- sodium tetrafluoroantimonate(III) (R3̄m, no. 166): PBE bulk modulus 49 GPa
- Ga₃N₂As (P3m1, no. 156): LDA theoretical band gap 0.00 eV
- ordered Ge₀.₁₂₅Si₀.₈₇₅C (P3m1, no. 156), +1% [0001] uniaxial strain: PBEsol hole mass (harmonic mean over directions) 0.611 m_e, energy relative to the unstrained cell 1.665 meV/atom, uniaxial stress, positive in tension 5.122 GPa
- niobium oxide phosphate (C2/c, no. 15): LAK mean electron mass 0.94 m_e
- Rb₂MnV₂O₈ (P4bm, no. 100): PBE+U lattice constant a 8.984 Å, lattice constant c 5.804 Å
- Ti₃Co₃GeSi₂ (P6̄, no. 174), +1.2% [11̄00] uniaxial strain: PBEsol density of states within about 0.2 eV of the Fermi level 0.788 states/eV per atom
- Ca₂NbPbO₆ (P4/mmm, no. 123): MACE-MPA-0 (machine-learned potential) (remark: without LO-TO splitting) top optical phonon 675 cm-1
- LaYNb2O8 (P2), -0.75% biaxial strain in the (100) plane: r2SCAN hole mass (harmonic mean over directions) 1.923 m_e, energy relative to the unstrained cell 1.339 meV/atom, mean in-plane stress, positive in tension -1.930 GPa
- ordered Zr₀.₂₅Ti₀.₇₅Si (P2₁/m, no. 11), +2.25% [010] uniaxial strain: r2SCAN lattice constant a 6.587 Å, lattice constant b 3.759 Å, lattice constant c 10.14 Å, density 4.592 g/cm³, mean distance to the nearest neighbour 2.520 Å, shortest distance from Zr to its first shell of neighbours 2.647 Å
- CoCu (Pm-3m): PBEsol volume 10.9 Å³/atom
- SnGeS2 (Pmc21): rev-vdW-DF2 mean electron mass 0.31 m_e
- CsMnBi (P4/nmm, no. 129), in the unit cell of RbMnBi: HSE06 net moment 0.00 μB/atom
- L12-ordered Cu₃Ag, (001) in-plane biaxial strain of -1%: TPSS volume 12.8 Å³/atom
- Sr₂SnTiO₆ (I4/m, no. 87): PBEsol energy of formation -2.78 eV/atom
- BaAl₂TiO₆ (Imm2, no. 44): PBE energy of formation -2.75 eV/atom
- HfZr₂SiO₈ (I4̄, no. 82), at a pressure of 5 GPa: PBE change in volume -2.249 %
- gamma-trisilicon tetranitride: PBEsol static permittivity 12.4; vs experimental value: Si3N4 (amorphous): static permittivity 7.5
- wurtzite zinc(II) selenide (P6₃mc, no. 186), (0001) in-plane biaxial strain of +1%: HSE06@PBE theoretical smallest direct gap 2.408 eV; vs experimental value: unstrained ZnSe (wurtzite, P63mc): band gap 2.83 eV
- NaBaTiBiO₆ (F4̄3m, no. 216): HSE06 theoretical smallest direct gap 1.976 eV
- L10 iron platinum (P4/mmm, no. 123), (001) in-plane biaxial strain of +1%: LDA (VWN) density of states within about 0.2 eV of the Fermi level 0.701 states/eV per atom, mean Fermi velocity 4.790 10⁵ m/s, spin polarisation near the Fermi level -33.35 %, largest spin moment on one atom 2.847 μB; vs experimental value: FePt (P4/mmm): ordered moment 2.8 μB (for Fe, by neutron diffraction, on a bulk sample)
- B2 CoFe (Pm-3m), -1% uniaxial strain along [110]: RPBE density of states within about 0.2 eV of the Fermi level 0.602 states/eV per atom, mean Fermi velocity 3.893 10⁵ m/s, spin polarisation near the Fermi level -50.30 %, largest spin moment on one atom 2.883 μB, energy relative to the unstrained cell 0.622 meV/atom, uniaxial stress, positive in tension -2.107 GPa; vs experimental value: unstrained CoFe (Pm-3m): ordered moment 2.9 μB (for Fe, ordered alloy, neutron diffraction and magnetometer)
- WZ indium(III) phosphide: CHGNet 0.3.0 (machine-learned potential) volume 26.4 Å³/atom; vs experimental value: InP (F-43m): volume 25.03 Å³/atom (diffraction)
- ordered NiGe₀.₅Si₀.₅ (Pmn2₁, no. 31): PBEsol (remark: doubtful) density of states within about 0.2 eV of the Fermi level 0.317 states/eV per atom
- ordered Mg₀.₅Zn₀.₅O (Cmmm, no. 65), Cmmm starting geometry, form 1: PBE theoretical band gap 2.15 eV; vs experimental value: Mg0.5Zn0.5O (alloy): band gap 4.5 eV (film)
- ordered AlSb₀.₅As₀.₅ (P3m1, no. 156): PBE elastic constant C33 121.3 GPa, elastic constant C44 26.43 GPa, Poisson's ratio (Hill average) 0.259, Vickers hardness (empirical estimate) 4.884 GPa, longitudinal speed of sound in a polycrystal 5.057 km/s, transverse speed of sound in a polycrystal 2.882 km/s
- RuFe₂Ni (P4/mmm, no. 123): LDA density of states within about 0.2 eV of the Fermi level 1.850 states/eV per atom, spin polarisation near the Fermi level -26.32 %, largest spin moment on one atom 2.419 μB
- TiO2 (P42/mnm), on the lattice of SnO2: GW (G0W0@PBE) theoretical band gap 2.56 eV; vs experimental value: unstrained TiO2 (rutile, P42/mnm): band gap 3.0 eV
- IrAsS (Pmn21): BLYP mean electron mass 0.52 m_e
- MnAuNiIn (F4̄3m, no. 216), +2.25% shear deformation between [110] and [001]: PBEsol net moment 1.00 μB/atom
- ordered Ga₀.₇₅Al₀.₂₅Sb (Amm2, no. 38), +2% [010] uniaxial strain: PET-MAD-S 1.6 (machine-learned potential) volume 29.4 Å³/atom
- Na₃ScI₆ (Fm3̄m, no. 225), at a pressure of 6 GPa: PBEsol theoretical band gap 1.87 eV
- ordered W₀.₅Mo₀.₅ (Cmmm, no. 65), +1.5% [001] uniaxial strain, lateral dimensions fixed: PBEsol (remark: without LO-TO splitting) top optical phonon 239 cm-1